First-principles data

We ran GGA-PBEsol on orthorhombic magnesium silicon nitride (+3% uniaxial deformation along [100]) and found that its lattice constant a is 5.435 Å, its lattice parameter b is 6.389 Å, its unit cell dimension c is 4.979 Å, its D_calc is 3.089 g cm⁻³, its nearest-neighbor distance averaged over all atoms is 1.830 Å and its shortest N–neighbor distance in the first coordination shell is 1.738 Å. In the lab, MgSiN2 (Pna21) shows a = 5.282, b = 6.459, c = 4.986 Å (293 K, powder XRD, on the paper's own axes). In the lab, unstrained MgSiN2 (Pna21) shows a density of 3.12 g/cm³ (X-ray density, X-ray powder diffraction).
When orthorhombic LaMnO3 (lanthanum manganese oxide) (No. 62) (-1.6% (001) biaxial strain) is calculated with r²SCAN, the lattice constant a is 5.449 Å, the lattice parameter b is 7.714 Å, the unit cell dimension c is 5.621 Å, the D_calc is 6.799 g cm⁻³, the nearest-neighbor distance averaged over all atoms is 2.066 Å and the shortest La–neighbor distance in the first coordination shell is 2.415 Å. Experimentally, LaMnO3 (orthorhombic perovskite O' (orbital ordered), Pnma) has a = 5.735, c = 5.527 Å (powder, 300 K, Pnma setting, joint neutron and X-ray Rietveld refinement, on the paper's own axes). Experimentally, unstrained LaMnO3 (Pnma) has a density of 6.84 g/cm³.
When hcp Re (P63/mmc) is calculated with GGA-PBE, the lattice constant a is 2.773 Å, the unit cell dimension c is 4.480 Å, the D_calc is 20.73 g cm⁻³, the nearest-neighbor distance averaged over all atoms is 2.753 Å, the shortest Re–neighbor distance in the first coordination shell is 2.753 Å and the longest Re–neighbour distance in the first coordination sphere is 2.773 Å. As measured, it has a = 2.761, c = 4.458 Å (298 K, X-ray diffraction) and a density of 21.02 g/cm³ (hcp, 293 K).
When orthorhombic ZrSi2 (zirconium disilicide) (No. 63) (-1% (001) biaxial strain) is calculated with GGA-PBEsol, the lattice constant a is 3.636 Å, the lattice parameter b is 14.42 Å, the unit cell dimension c is 3.680 Å, the D_calc is 5.073 g cm⁻³, the nearest-neighbor distance averaged over all atoms is 2.562 Å and the shortest Si–neighbor distance in the first coordination shell is 2.414 Å. Experiment gives ZrSi2 (Cmcm) a = 3.697, b = 14.74, c = 3.666 Å (powder, Debye-Scherrer X-ray diffraction, on the paper's own axes). Experiment gives unstrained ZrSi2 (orthorhombic, Cmcm) a density of 4880 kg/m³.
When tetragonal FeLa2O6Sc (No. 123) is calculated with GGA-PBEsol, the lattice constant a is 3.939 Å, the unit cell dimension c is 7.748 Å, the D_calc is 6.557 g cm⁻³, the nearest-neighbor distance averaged over all atoms is 2.080 Å, the shortest Fe–neighbor distance in the first coordination shell is 1.843 Å and the longest Fe–neighbour distance in the first coordination sphere is 1.969 Å.
When tetragonal CuLaO6Ti2 (No. 123) is calculated with GGA-PBE, the lattice constant a is 3.866 Å, the unit cell dimension c is 7.892 Å, the D_calc is 5.548 g cm⁻³ and the nearest-neighbor distance averaged over all atoms is 2.090 Å.
When orthorhombic BRe3 (No. 63) (-1.5% uniaxial deformation along [100]) is calculated with GGA-PBEsol, the lattice constant a is 2.839 Å, the lattice parameter b is 9.383 Å, the unit cell dimension c is 7.316 Å, the D_calc is 19.41 g cm⁻³, the nearest-neighbor distance averaged over all atoms is 2.216 Å and the shortest B–neighbor distance in the first coordination shell is 2.203 Å. Experimentally, BRe3 (Cmcm) has a = 2.89, b = 9.313, c = 7.258 Å (diffraction, on the paper's own axes). Experimentally, unstrained BRe3 (Cmcm) has a density of 19.66 g/cm³ (X-ray density).
When orthorhombic AlBN2 (No. 26) is calculated with GGA-PBEsol, the lattice constant a is 2.817 Å, the lattice parameter b is 5.014 Å, the unit cell dimension c is 4.556 Å, the D_calc is 3.396 g cm⁻³, the nearest-neighbor distance averaged over all atoms is 1.657 Å and the shortest Al–neighbor distance in the first coordination shell is 1.841 Å.
We ran rVV10 on orthorhombic CoH3Pb (No. 63) (under 3 GPa pressure) and found that its lattice constant a is 3.279 Å, its lattice parameter b is 13.47 Å, its unit cell dimension c is 4.950 Å, its D_calc is 8.175 g cm⁻³, its nearest-neighbor distance averaged over all atoms is 1.496 Å and its shortest Co–neighbor distance in the first coordination shell is 1.587 Å.
We ran GGA-PBEsol on monoclinic AlMo2Re2Zn (No. 8) and found that its lattice constant a is 9.465 Å, its lattice parameter b is 3.125 Å, its unit cell dimension c is 6.274 Å, its D_calc is 12.46 g cm⁻³, its nearest-neighbor distance averaged over all atoms is 2.621 Å and its lattice angle β of the conventional cell is 109.4 degrees.
We ran GGA-PBEsol on KLiO8I2 (R-3m) (at 5 GPa) and found that its lattice constant a is 5.524 Å, its unit cell dimension c is 18.69 Å, its D_calc is 4.315 g cm⁻³, its nearest-neighbor distance averaged over all atoms is 1.880 Å, its shortest Li–neighbor distance in the first coordination shell is 2.252 Å and its longest Li–neighbour distance in the first coordination sphere is 2.252 Å.
We ran GGA-PBE on monoclinic AuFeO7V2 (No. 5) and found that its lattice constant a is 7.270 Å, its lattice parameter b is 8.253 Å, its unit cell dimension c is 5.097 Å, its D_calc is 5.285 g cm⁻³, its nearest-neighbor distance averaged over all atoms is 1.784 Å and its lattice angle β of the conventional cell is 106.5 degrees.
We ran LDA on tetragonal NbO2SeSr (No. 123) and found that its lattice constant a is 4.043 Å, its unit cell dimension c is 5.115 Å, its D_calc is 5.789 g cm⁻³ and its nearest-neighbor distance averaged over all atoms is 2.296 Å.
When Ga2PAs (Cm) (-2% biaxial strain in the (100) plane) is calculated with r²SCAN, the lattice constant a is 13.10 Å, the lattice parameter b is 3.851 Å, the unit cell dimension c is 10.89 Å, the D_calc is 4.891 g cm⁻³, the nearest-neighbor distance averaged over all atoms is 2.360 Å and the shortest P–neighbor distance in the first coordination shell is 2.339 Å.
When monoclinic NiPdSi2 (No. 11) is calculated with GGA-PBEsol, the lattice constant a is 5.360 Å, the lattice parameter b is 3.395 Å, the unit cell dimension c is 5.841 Å, the D_calc is 6.913 g cm⁻³, the nearest-neighbor distance averaged over all atoms is 2.330 Å and the lattice angle β of the conventional cell is 90.44 degrees.
We ran GGA-PBEsol on tetragonal InMgRuZr (No. 99) (+3% uniaxial deformation along [110]) and found that its lattice constant a is 3.321 Å, its unit cell dimension c is 6.854 Å, its D_calc is 7.284 g cm⁻³, its nearest-neighbor distance averaged over all atoms is 2.786 Å, its shortest Ru–neighbor distance in the first coordination shell is 2.691 Å and its longest Ru–neighbour distance in the first coordination sphere is 2.852 Å.
When SnPb2S3 (Immm) (+3% biaxial strain in the (001) plane) is calculated with GGA-PBEsol, the lattice constant a is 4.256 Å, the lattice parameter b is 6.025 Å, the unit cell dimension c is 12.13 Å, the D_calc is 6.716 g cm⁻³, the nearest-neighbor distance averaged over all atoms is 2.919 Å and the shortest Pb–neighbor distance in the first coordination shell is 2.942 Å.
When Cs2LiInCl6 (Fm-3m) (at 1.5 GPa) is calculated with GGA-PBE, the lattice constant a is 10.27 Å, the D_calc is 3.682 g cm⁻³, the nearest-neighbor distance averaged over all atoms is 2.765 Å and the ⟨d⟩ from the In site to its 6 NNs is 2.543 Å.
When 14H-carborundum is calculated with GGA-PBE, the lattice constant a is 3.100 Å, the unit cell dimension c is 35.49 Å, the D_calc is 3.156 g cm⁻³, the nearest-neighbor distance averaged over all atoms is 1.898 Å and the minimum distance from Si to any other atom is 1.897 Å. As measured, it has a = 3.08, c = 35.277 Å (diffraction). As measured, SiC (4H, P63mc) has a density of 3.2 g/cm³.
When trigonal C4Si2TaTi (No. 156) (+0.8% (11-20) biaxial strain) is calculated with GGA-PBE, the lattice constant a is 3.225 Å, the unit cell dimension c is 11.00 Å, the D_calc is 5.613 g cm⁻³, the nearest-neighbor distance averaged over all atoms is 1.961 Å, the shortest Ti–neighbor distance in the first coordination shell is 2.007 Å and the longest Ti–neighbour distance in the first coordination sphere is 2.140 Å.
When tetragonal HfO7SnSr3 (No. 107) (+2.25% (001) biaxial strain) is calculated with GGA-PBEsol, the lattice constant a is 4.175 Å, the unit cell dimension c is 20.38 Å, the D_calc is 6.281 g cm⁻³, the nearest-neighbor distance averaged over all atoms is 2.172 Å, the shortest Sr–neighbor distance in the first coordination shell is 2.362 Å and the longest Sr–neighbour distance in the first coordination sphere is 2.952 Å.
We ran GGA-PBEsol on trigonal ordered Cd0.25Hg0.25Zn0.5S (No. 156) (-1.2% (0001) biaxial strain) and found that its lattice constant a is 3.897 Å, its unit cell dimension c is 13.22 Å, its D_calc is 5.463 g cm⁻³, its nearest-neighbor distance averaged over all atoms is 2.367 Å, its shortest Hg–neighbor distance in the first coordination shell is 2.497 Å and its longest Hg–neighbour distance in the first coordination sphere is 2.510 Å.
We ran PBE+D3(BJ) on trigonal SSeZr (No. 156) (-2.4% uniaxial deformation along [11-20]) and found that its lattice constant a is 3.678 Å, its unit cell dimension c is 5.906 Å, its D_calc is 4.927 g cm⁻³, its nearest-neighbor distance averaged over all atoms is 2.586 Å, its shortest Zr–neighbor distance in the first coordination shell is 2.540 Å and its longest Zr–neighbour distance in the first coordination sphere is 2.701 Å.
When tetragonal Nb2O5 (niobia) (No. 139) is calculated with LDA, the lattice constant a is 5.198 Å, the unit cell dimension c is 9.577 Å, the D_calc is 3.412 g cm⁻³ and the nearest-neighbor distance averaged over all atoms is 1.895 Å. Experiment gives Nb2O5 (phase not stated) a density of 4.55 g/cm³.